1. Sr2SnO4 (Cmce), S substituting for O (4-fold site), 1 in 16: HSE06 hybrid DFT a-axis lattice constant 5.954 Å, lattice parameter b 12.29 Å, unit-cell edge length c 5.995 Å, average nearest-neighbor distance at the 2-coordinate dopant site 2.459 Å, relative change in mean atomic volume 5.805 %
2. CrFe4Rh (F-43m, no. 216): HSE06 hybrid DFT D(E) averaged from about 0.4 eV below to about 0.4 eV above E_F 0.452 states/eV per atom, spin polarization ratio near the Fermi energy -44.39 %, maximum site-projected spin moment 2.949 Bohr magnetons
3. BaCaCdAs2 (Cmc21, no. 36): HSE06 hybrid DFT E_form -1.1 eV atom⁻¹
4. Mg2ZrRh4Ge (P4/mmm, no. 123), Nb_Zr defect, substitution level 1/4: DFT (PBEsol) D(E) averaged from about 0.4 eV below to about 0.4 eV above E_F 0.341 states/eV per atom
5. Ti4FeZn (P4/mmm, no. 123): MACE-MPA-0 (machine-learned potential) bulk modulus B 136 GPa
6. CoGe(100) surface (Pnma, no. 62), film thickness 10.7 Å: DFT (PBEsol) D(E) averaged from about 0.2 eV below to about 0.2 eV above E_F 0.845 states/eV per atom, spin polarization ratio near the Fermi energy -25.93 %, maximum site-projected spin moment 0.866 Bohr magnetons
7. RbTl2NbSe4 (I-42m): RS-DDH computed electronic band gap 2.9 eV
8. BaNb4O6 (P4/mmm), Pb substituting for Nb (5-fold site), 12.5% Pb: HSE06 hybrid DFT D(E) averaged from about 0.4 eV below to about 0.4 eV above E_F 0.136 states/eV per atom
9. CdPbHg6Se8 (Pm, no. 6): vdW-DF2 (remark: doubtful: it includes the strain energy of another functional's geometry) enthalpy of mixing ΔH_mix from the Pmn21 end members CdHg3Se4 and PbHg3Se4 4.157 meV/atom
10. Ti5Ge3 (Fmmm, no. 69), neutral V_Ti defect (11-fold site), 32-atom host supercell, Ti-rich regime: HSE06 hybrid DFT (remark: doubtful: it includes the strain energy of another functional's geometry) E_f 2.6 eV
11. ScGaN2 (R-3m), (10-10) surface, 3.6 Å film: GAM computed minimum direct energy gap 1.295 eV
12. ordered Ba2.5Sr0.5Pd2Cd2 (C2/m, no. 12): PET-OMat-S (machine-learned potential) VRH shear modulus G 12.37 GPa, polycrystalline Young's modulus (Hill) 32.29 GPa, highest Gamma-point phonon wavenumber of the calculated cell 141.4 cm^-1, enthalpy of mixing ΔH_mix from the Immm end members Ba3Pd2Cd2 and Sr3Pd2Cd2 7.153 meV/atom, ν (Hill average) 0.305, polycrystalline longitudinal sound velocity 2.729 km/s
13. RuIr6Ga (P4/mmm, no. 123), Ge_Ga defect, substitution level 1/4: r2SCAN+SOC (remark: doubtful: it includes the strain energy of another functional's geometry) ΔE_sub 0.8 eV
14. TiAl5 (Cmmm, no. 65), neutral H_i defect, 36-atom host supercell, Al-rich regime: PET-OMat-S (machine-learned potential) E_f 0.6 eV
15. Ge2N2O (Cmc21), Re substituting for Ge, 25% Re: HSE06 hybrid DFT (remark: doubtful: two programs disagree under PBEsol) average nearest-neighbor distance at the 4-coordinate dopant site 1.944 Å
16. MnPt2Sn4 (R-3m, no. 166): PBEsol+DMFT maximum dynamically screened moment of a d shell in the paramagnetic state 3.616 Bohr magnetons, max. d-shell μ_inst 3.742 Bohr magnetons
17. Nb4MoNi (P4/mmm, no. 123): HSEsol computed electronic band gap 0.0 eV
18. 2H-NbSe2: GFN1-xTB (tight binding) (remark: doubtful: the average over energy may be far from the value at the Fermi level itself, and can even change the other way) D(E) averaged from about 0.4 eV below to about 0.4 eV above E_F 1.135 states/eV per atom
19. InAl3Te4 (P63mc), Bi substituting for Te (site 1 of 4), 1 in 24: r2SCAN+D3(BJ) ΔE_sub 1.7 eV
20. Hf3Co2Li3 (P-62m, no. 189): r2SCAN meta-GGA D(E) averaged from about 0.4 eV below to about 0.4 eV above E_F 0.685 states/eV per atom
21. CaRuFeP2 (I-4m2, no. 119), Te_P defect, substitution level 1/10: r2SCAN meta-GGA a-axis lattice constant 3.953 Å, unit-cell edge length c 10.28 Å, average nearest-neighbor distance at the 4-coordinate dopant site 2.511 Å, relative change in mean atomic volume 4.979 %
22. SnSi6 (Cm, no. 8), neutral V_Sn defect (site 1 of 2), periodic cell with 42 atoms: DFT-LDA net μ_spin per cell 0.066 Bohr magnetons, maximum site-projected spin moment 0.011 Bohr magnetons
23. BaCu4As2 (R-3m): r2SCAN meta-GGA a-axis lattice constant 4.188 Å, unit-cell edge length c 24.71 Å [experiment: a = 4.234, c = 24.475 Å (diffraction)]
24. AuI (C2/m, no. 12), neutral V_I defect, periodic cell with 32 atoms: HSE06+D3(BJ) computed width of the largest electronic gap close to E_F 1.602 eV, computed occupied-unoccupied gap 0.000 eV